Computed values

- rubidium potassium magnesium hydride RbKMgH4 [I4mm], under 15 GPa: GGA-PBEsol (remark: without LO-TO splitting) highest zone-center phonon frequency 1707 cm⁻¹
- thallium tin lead telluride Tl2SnPbTe3 [Cm]: PET-MAD-S 1.6 (machine-learned potential) (remark: without LO-TO splitting) highest zone-center phonon frequency 138 cm⁻¹
- thallium scandium cadmium fluoride TlScCdF6 [P312]: HSE06 (remark: without LO-TO splitting) highest zone-center phonon frequency 479 cm⁻¹
- tin scandium telluride Sn2Sc2Te5 [P-3m1]: LDA (remark: without LO-TO splitting) highest zone-center phonon frequency 235 cm⁻¹
- MgO [Fm-3m], +1.6% uniaxial strain along [110]: GGA-PBEsol (remark: without LO-TO splitting) highest zone-center phonon frequency 405 cm⁻¹ [experimental value: unstrained MgO (rocksalt, Fm-3m): highest zone-centre phonon 401 cm⁻¹ (powder, IR absorption)]
- SrCaN4 [C2], +2% uniaxial strain along [010], other dimensions held: HSE06 (remark: without LO-TO splitting) highest zone-center phonon frequency 1659 cm⁻¹
- WPt3 intermetallic [P4/mmm]: GGA-PBEsol (remark: without LO-TO splitting) highest zone-center phonon frequency 198 cm⁻¹
- wurtzite MgTe [P63mc], -2% uniaxial strain along [11-20]: BLYP (remark: without LO-TO splitting) highest zone-center phonon frequency 250 cm⁻¹
- Au2ZnSiTe4 [I-4]: HSE06 (remark: without LO-TO splitting) highest zone-center phonon frequency 341 cm⁻¹
- strontium tin lead telluride SrSnPbTe3 [Imm2]: GGA-PBEsol (remark: without LO-TO splitting) highest zone-center phonon frequency 149 cm⁻¹
- ordered Na0.5Li0.5InSe2 [I-4]: GGA-PBEsol (remark: without LO-TO splitting) highest zone-center phonon frequency 291 cm⁻¹
- calcium gold zinc silicide CaAuZn2Si [I4mm], under uniaxial strain of -3.6% in the [100] direction, other dimensions fixed: PET-OMAD-S (machine-learned potential) (remark: without LO-TO splitting) highest zone-center phonon frequency 359 cm⁻¹